Computed values

Ba2TiSnO6 in P4/mmm / AM05 / volume: 13.3 Å³/atom
MgLa2S4 in Fd-3m, #227 / PET-OMat-S (machine-learned potential) / volume: 28.3 Å³/atom
Cu2ScAlO4 in C2/m, #12, -1% [010] uniaxial strain / DFT (PBE) / theoretical smallest direct gap: 2.068 eV
grattarolaite (Fe3PO7) / PET-OMat-S (machine-learned potential) (remark: not the ground state) / volume: 12.1 Å³/atom; vs expt.: volume = 11.54 Å³/atom (diffraction)